Q: What does r²SCAN give for BaRh2GaAs (I4mm, tetragonal) (-0.5% biaxial strain in the (100) plane)?
A: The unit cell dimension c is 12.04 Å, the mass density is 7.634 g/cm^3, the nearest-neighbor distance averaged over all atoms is 2.625 Å, the shortest Rh–neighbor distance in the first coordination shell is 2.417 Å, the longest Rh bond length in the first coordination shell is 2.458 Å and the out-of-plane strain ε_⊥ for the (100) orientation is 0.351 %.

Q: What does HSE give for KB3S5 (P1, triclinic) (remark: doubtful: two programs disagree under PBEsol)?
A: The unit cell dimension c is 6.398 Å.

Q: What does HSE give for GaPO4 (I-4) (+1% uniaxial strain along [110])?
A: The unit cell dimension c is 7.423 Å, the mass density is 2.931 g/cm^3, the nearest-neighbor distance averaged over all atoms is 1.575 Å, the shortest Ga–neighbor distance in the first coordination shell is 1.819 Å, the longest Ga bond length in the first coordination shell is 1.819 Å and the average Poisson strain is -0.161 %.
Experimentally, unstrained GaPO4 (trigonal (quartz form), P3121) has a density of 3.54 g/cm³ (X-ray density).

Task: estimate the r²SCAN result for disodium selenide (Na2Se) (P-3m1, trigonal) (remark: doubtful).
Answer: unit cell dimension c 4.792 Å

Task: estimate the r²SCAN result for CaFe2Si2 (I4/mmm, tetragonal) (-1% uniaxial strain along [100]).
Answer: unit cell dimension c 10.53 Å, mass density 4.440 g/cm^3, nearest-neighbor distance averaged over all atoms 2.487 Å, shortest Fe–neighbor distance in the first coordination shell 2.361 Å, longest Fe bond length in the first coordination shell 2.377 Å and average Poisson strain 0.350 %
In experiments on unstrained CaFe2Si2 (I4/mmm), c = 10.185 Å (powder X-ray diffraction).

Q: What does r²SCAN give for AgAuSrSnCl6 (R3, rhombohedral) (remark: doubtful: two programs disagree under PBEsol)?
A: The unit cell dimension c is 20.23 Å.

Task: estimate the GGA-PBEsol result for YRhF6 (R-3).
Answer: unit cell dimension c 14.32 Å, mass density 4.068 g/cm^3 and nearest-neighbor distance averaged over all atoms 1.991 Å

Q: What does HSE give for yttrium oxytelluride (Y2O2Te) (I4/mmm, tetragonal) (-0.8% uniaxial strain along [100])?
A: The unit cell dimension c is 12.47 Å, the mass density is 5.913 g/cm^3, the nearest-neighbor distance averaged over all atoms is 2.464 Å, the shortest O–neighbor distance in the first coordination shell is 2.224 Å, the longest O bond length in the first coordination shell is 2.234 Å and the average Poisson strain is 0.170 %.

Q: What does HSE give for dilithium peroxide (LiO) (P4_2/mnm, tetragonal) (-1.6% uniaxial strain along [100])?
A: The unit cell dimension c is 3.404 Å, the mass density is 1.972 g/cm^3, the nearest-neighbor distance averaged over all atoms is 1.694 Å, the shortest Li–neighbor distance in the first coordination shell is 1.907 Å, the longest Li bond length in the first coordination shell is 1.920 Å and the average Poisson strain is 0.679 %.
When unstrained LiO (P63/mmc) is measured, the density is 2.3 g/cm³.

Task: estimate the HSE result for Ba2LaNbO6 (I4/m, tetragonal) (-1.6% uniaxial strain along [100]).
Answer: unit cell dimension c 8.754 Å, mass density 6.277 g/cm^3, nearest-neighbor distance averaged over all atoms 2.180 Å, shortest La–neighbor distance in the first coordination shell 2.375 Å, longest La bond length in the first coordination shell 2.378 Å and average Poisson strain 0.504 %

Task: estimate the GGA-PBEsol result for ScGaIn2S6 (Pm, monoclinic) (remark: doubtful).
Answer: unit cell dimension c 10.38 Å

Task: estimate the rVV10 result for SnFBr (C2/m, monoclinic) (at 2 GPa).
Answer: unit cell dimension c 7.569 Å, mass density 5.675 g/cm^3, nearest-neighbor distance averaged over all atoms 2.723 Å, shortest Sn–neighbor distance in the first coordination shell 2.513 Å and longest Sn bond length in the first coordination shell 2.513 Å

Q: What does r²SCAN give for Mo2GaC MAX phase (P6_3/mmc, hexagonal) (-1% uniaxial strain along [1-100])?
A: The unit cell dimension c is 13.17 Å, the mass density is 8.626 g/cm^3, the nearest-neighbor distance averaged over all atoms is 2.267 Å, the shortest C–neighbor distance in the first coordination shell is 2.108 Å, the longest C bond length in the first coordination shell is 2.116 Å and the average Poisson strain is 0.269 %.
Measurements on unstrained Mo2GaC (P63/mmc) find a = 3.01, c = 13.18 Å (powder) and a density of 8.79 g/cm³ (theoretical density from lattice parameters).

Q: What does r²SCAN give for Sc3S4 (I4/mmm) (-1.6% biaxial strain in the (100) plane)?
A: The unit cell dimension c is 10.10 Å, the mass density is 3.256 g/cm^3, the nearest-neighbor distance averaged over all atoms is 2.532 Å, the shortest S–neighbor distance in the first coordination shell is 2.519 Å, the longest S bond length in the first coordination shell is 2.604 Å and the out-of-plane strain ε_⊥ for the (100) orientation is 0.471 %.

Q: What does r²SCAN give for Cs3F2Br (P-3m1, trigonal) (-1.5% biaxial strain in the (10-10) plane)?
A: The unit cell dimension c is 11.13 Å, the mass density is 4.402 g/cm^3, the nearest-neighbor distance averaged over all atoms is 3.110 Å, the shortest Cs–neighbor distance in the first coordination shell is 3.027 Å, the longest Cs bond length in the first coordination shell is 3.076 Å and the out-of-plane strain ε_⊥ for the (10-10) orientation is 1.721 %.

Q: What does r²SCAN give for AlGa2PAs2 (I-4m2, tetragonal) (+1% uniaxial strain along [100])?
A: The unit cell dimension c is 16.73 Å, the mass density is 4.356 g/cm^3, the nearest-neighbor distance averaged over all atoms is 2.417 Å, the shortest P–neighbor distance in the first coordination shell is 2.387 Å, the longest P bond length in the first coordination shell is 2.396 Å and the average Poisson strain is -0.228 %.

Q: What does HSE give for BSi2As (I-42d, tetragonal) (+1% biaxial strain in the (100) plane)?
A: The unit cell dimension c is 10.13 Å, the mass density is 3.598 g/cm^3, the nearest-neighbor distance averaged over all atoms is 2.123 Å, the shortest Si–neighbor distance in the first coordination shell is 2.032 Å, the longest Si bond length in the first coordination shell is 2.034 Å and the out-of-plane strain ε_⊥ for the (100) orientation is -0.625 %.

Task: estimate the HSE result for MgAg2SnTe4 (I-4, tetragonal) (+1.2% uniaxial strain along [100]).
Answer: unit cell dimension c 12.70 Å, mass density 5.329 g/cm^3, nearest-neighbor distance averaged over all atoms 2.789 Å, shortest Mg–neighbor distance in the first coordination shell 2.798 Å, longest Mg bond length in the first coordination shell 2.799 Å and average Poisson strain -0.465 %

Q: What does r²SCAN give for Mn2CoZn (P4mm, tetragonal) (-0.75% biaxial strain in the (100) plane)?
A: The unit cell dimension c is 5.974 Å, the mass density is 7.274 g/cm^3, the nearest-neighbor distance averaged over all atoms is 2.524 Å, the shortest Co–neighbor distance in the first coordination shell is 2.457 Å, the longest Co bond length in the first coordination shell is 3.015 Å and the out-of-plane strain ε_⊥ for the (100) orientation is 0.799 %.

Task: estimate the r²SCAN result for Zr2CS MAX phase (P63/mmc) (-3% biaxial strain in the (10-10) plane).
Answer: unit cell dimension c 11.83 Å, mass density 6.306 g/cm^3, nearest-neighbor distance averaged over all atoms 2.376 Å, shortest Zr–neighbor distance in the first coordination shell 2.288 Å, longest Zr bond length in the first coordination shell 2.344 Å and out-of-plane strain ε_⊥ for the (10-10) orientation 2.175 %
Measurements on unstrained Zr2CS (MAX phase, P63/mmc) find a = 3.4, c = 12.13 Å. Measurements on unstrained Zr2CS (P63/mmc) find a density of 6.2 g/cm³.

Task: estimate the r2SCAN+rVV10 result for BN (P-6m2) (-1.5% uniaxial strain along [1-100]) (remark: doubtful).
Answer: unit cell dimension c 6.504 Å
Experiment gives unstrained BN (α, hexagonal, P-6m2) a = 2.504, c = 6.661 Å.

Q: What does r²SCAN give for Mg2CdO3 (P-3m1, trigonal) (-0.8% biaxial strain in the (10-10) plane)?
A: The unit cell dimension c is 7.649 Å, the mass density is 5.545 g/cm^3, the nearest-neighbor distance averaged over all atoms is 2.142 Å, the shortest Cd–neighbor distance in the first coordination shell is 2.322 Å, the longest Cd bond length in the first coordination shell is 2.330 Å and the out-of-plane strain ε_⊥ for the (10-10) orientation is 0.538 %.

Q: What does r²SCAN give for In2P2S2Te5Se (P1) (+1% uniaxial strain along [010]) (remark: doubtful: two programs disagree under PBEsol)?
A: The unit cell dimension c is 8.711 Å.

Q: What does r²SCAN give for Fe5NiGa2 (I4/mmm, tetragonal) (-3% biaxial strain in the (100) plane)?
A: The unit cell dimension c is 7.315 Å, the mass density is 8.628 g/cm^3, the nearest-neighbor distance averaged over all atoms is 2.445 Å, the shortest Ni–neighbor distance in the first coordination shell is 2.445 Å, the longest Ni bond length in the first coordination shell is 2.569 Å and the out-of-plane strain ε_⊥ for the (100) orientation is 1.933 %.